Computed values

GGA-PBE gives rocksalt CaO (remark: without LO-TO splitting) a highest optical phonon frequency at Γ of 259 cm⁻¹. Experimentally, it has a highest zone-centre phonon of 295 cm⁻¹ (infrared dielectric response).
GGA-PBE gives rutile GeO$_2$ (+2% (001) biaxial strain) (remark: doubtful) an orientationally averaged electronic relative permittivity ε$_r$,∞ of 4.646 and a mean long-wavelength refractive index of 2.155. In the lab, unstrained GeO2 (P42/mnm) shows an electronic permittivity of 4.4 (along c). In the lab, unstrained GeO2 (tetragonal, rutile, P42/mnm) shows a refractive index of 2.05.
GGA-PBEsol predicts that Ti5CN4 (space group I4/m) (+1.6% biaxial strain in the (001) plane) has a cell volume per atom of 9.6 Å3/atom.
GGA-PBE gives HCdOBr (space group P6$_3$mc) a static dielectric constant κ of 9.3.
r2SCAN+rVV10 predicts that La$_2$MnAl$_8$ (space group P4/mmm) has a calculated VBM–CBM gap of 0.00 eV.
GW (G0W0@PBE) predicts that Al$_3$PAs$_2$ (space group I-4m2) has a calculated lowest direct bandgap of 2.483 eV.
PET-OMat-S (machine-learned potential) gives RhCo (space group P-6m2) (-1% (0001) biaxial strain) a strain energy of 2.845 meV per atom and a mean biaxial stress (tension positive) of -3.529 GPa.
GGA-PBE predicts that Li$_2$TaNbO$_6$ (space group Pmm2) has a cell volume per atom of 12.7 Å3/atom.